Calculated properties

Formula & Symmetry & Case & measured & Functional & Remark & Calculated VBM–CBM gap [eV] \\
\hline
indium sulfide (InS) & P-6m2 & in the unit cell of InSe & unstrained InS (orthorhombic, Pnnm): band gap 1.9 eV & PBE0@PBE & - & 1.7 \\
ordered Ge₀.₅Si₀.₅O₂ & Cmmm & - & - & AM05 & - & 3.0 \\
Ti3Ta5C4 & P3m1 & -3% biaxial strain in the (0001) plane & - & r2SCAN & - & 0.0 \\
In3P2Sb & P3m1 & - & - & revPBE+D3(BJ) & - & 0.0 \\
niobium tin sulfide (NbSnS₄) & P-6m2 & - & - & LDA (VWN) & - & 0.0 \\
chalcopyrite BeSiAs2 & I-42d & - & - & PBE+D2 & - & 1.1 \\
Bi₂O₂Se & I4/mmm & uniaxial strain ∥ [001]: -1.5% & - & mBJ & - & 1.1 \\
aluminum tantalum nitride (Al₃Ta₃N₈) & P-6 & at 5 GPa & - & HSE06@PBE & - & 2.1 \\
calcium titanium oxide (CaTiO₃) & Amm2 & - & CaTiO3 (Pnma): band gap 3.4 eV (ceramic, approximate) & PBE0 & - & 4.5 \\
LaYAl2O6 & R32 & - & - & HSE06@PBE & - & 6.7 \\
ordered HfS₀.₅Se₁.₅ & - & atomically thin sheet & - & PBE0@PBE & - & 2.1 \\
ZrTiO4 & Pmn21 & +6.75% shear strain between [100] and [010] & unstrained ZrTiO4 (alloy, Pbcn): band gap 3.65 eV (diffuse reflectance at room temperature) & PBEsol & - & 3.3 \\
CdZnTeSe & R3m & shear strain of +2.4% between the [1-100] and [0001] directions & - & PBEsol & - & 0.6 \\
ordered Ge₀.₁Si₀.₉ & Cm & uniaxial strain ∥ [010]: -1% & - & HSE06@PBE & - & 1.1 \\
hafnium sulfide (HfS₂) & - & atomically thin sheet & - & HSE06 & - & 2.0 \\
cubic PbTiO₃ & - & - & - & GW (G0W0 from PBE) & - & 2.8 \\
Rb2AgAsI6 & Fm-3m & at 2 GPa & - & PBE & doubtful: the gap is so narrow that the bands may be crossed or inverted & 0.1 \\
lanthanum yttrium oxide (LaYO₃) & P3m1 & biaxially strained by -2.4% in the (11-20) plane & - & B3LYP & - & 5.9 \\
yttrium scandium aluminum nitride (YSc₄AlN₆) & Pm & shear strain of +1.2% between the [001] and [010] directions & - & LDA & doubtful: the gap is so narrow that the bands may be crossed or inverted & 0.1 \\
cubic SnTiO3 & Pm-3m & on the lattice of PbTiO3 & unstrained SnTiO3 (R-3): band gap 1.82 eV (powder, diffuse reflectance) & WC & - & 1.0 \\
BiSbSe3 & Immm & - & - & PBEsol & - & 0.0 \\
Be2C & Fm-3m & - & - & GW (G0W0 from PBE) & - & 1.9 \\
platinum selenide (PtSe₂) & Pa-3 & - & PtSe2 (1T, P-3m1): band gap 0.62 eV (film, bilayer, scanning tunneling spectroscopy) & LDA & - & 0.0 \\
D022-TiGa₃ & - & biaxially strained by -0.8% in the (100) plane & unstrained TiGa3 (tetragonal, I4/mmm): band gap 0 eV (a metal, no gap) & PBEsol & - & 0.0 \\